Computed values

Zn3BeSeTe3 (Cm, monoclinic), (010) face, 6.2 Å film by HSE06 → calculated minimum direct energy gap 2.919 eV
ZnCd2PbSe4 (Cm, monoclinic), (010) face, 6.4 Å film by HSEsol → calculated minimum direct energy gap 2.304 eV
Sn2PbTe3 (Immm, orthorhombic) by HSE06 → calculated minimum direct energy gap 0.491 eV
Zn4CdO5 (I-4, tetragonal), (100) face, 7.3 Å film by r²SCAN → calculated minimum direct energy gap 1.243 eV
TiSc2O5 (Cmcm, orthorhombic) by SOGGA → calculated minimum direct energy gap 3.265 eV
Cs2Rb2OAt2 (I4/mmm), (100) surface, 11.3 Å film by HSE06 → calculated minimum direct energy gap 1.953 eV
scheelite-type MoCaO4 (I4_1/a, tetragonal), (101) face, 14.2 Å film by HISS → calculated minimum direct energy gap 5.949 eV; vs lab value: bulk MoCaO4 (I41/a): band gap 4.76 eV (single crystal, optical absorption edge)
Ge2SeTe (Pmc2_1, orthorhombic), two-dimensional crystal, 2 layers by GW (G0W0 from r2SCAN) (remark: doubtful: the cells may differ in a second way, such as a distortion that only some of them made, so their differences needn't come from the stated change) → calculated minimum direct energy gap 0.972 eV
Ba2Si3O8 (P21/c), (001) surface, 13.9 Å film by HSE06 → calculated minimum direct energy gap 2.511 eV
ThSe2Cl2 (C2/m, monoclinic), two-dimensional crystal, 1 layer by r2SCAN+D3(BJ) → calculated minimum direct energy gap 2.311 eV
ZnMgS2 (Pnma, orthorhombic), (001) face, 20.6 Å film by HISS → calculated minimum direct energy gap 3.801 eV
PtZrSSe3 (Pm, monoclinic) by r2SCAN+D3(BJ)-ATM → calculated minimum direct energy gap 0.711 eV
Pb6S5Te (C2/m, monoclinic), (100) face, 10.4 Å film by sX-LDA → calculated minimum direct energy gap 1.060 eV
La2AsSb (P6_3/mmc, hexagonal), (11-20) face, 8.8 Å film by HSE06 → calculated minimum direct energy gap 0.675 eV
BeCsCl3 (C2/m, monoclinic) by HSE06 → calculated minimum direct energy gap 7.180 eV
Li5NBr2 (Immm, orthorhombic), (010) face, 14.9 Å film by HISS → calculated minimum direct energy gap 2.562 eV